Benchmark for C3H6N2S (P21/c)

Volume. Calculations give 9.29 Å³/atom with rVV10, 9.362 Å³/atom with HSE06+D3(BJ), 8.469 Å³/atom with LDA, 9.204 Å³/atom with r²SCAN+D3(BJ) and 8.613 Å³/atom with PET-OMAD-S+D3(BJ) (machine-learned potential). In the lab it is 9.55 Å³/atom (120 K, diffraction).